Calculated properties

r²SCAN+D3 predicts that FeSi-type AlPt has a formation energy of -1.12 eV/atom. Experimentally, it has a formation enthalpy of -47.95 kcal/mol (298 K).

r²SCAN+D3 gives B2 AlFe a formation energy of -0.21 eV/atom. Experiment gives AlFe (Pm-3m) a formation enthalpy of -50 kJ/mol, or -0.26 eV/atom (thermochemical measurement).